Compound  Symmetry  Method  Formation energy [eV/atom]  measured
ferroelectric lithium metaniobate  R3c, rhombohedral  vdW-DF3-opt2  -2.8  formation enthalpy -1342 kJ/mol, or -2.782 eV/atom (rhombohedral, powder, 298 K, oxide melt solution calorimetry with thermochemical cycle)
lanthanum oxytelluride  I4/mmm, tetragonal  DFT-PBEsol  -3.0  -
HgCdSBr  Cmmm, orthorhombic  B3LYP  -0.3  -
CdCl2-type cobalt dichloride  R-3m, rhombohedral  DFT (LDA)  -0.7  formation enthalpy -313 kJ/mol (CdCl2 type)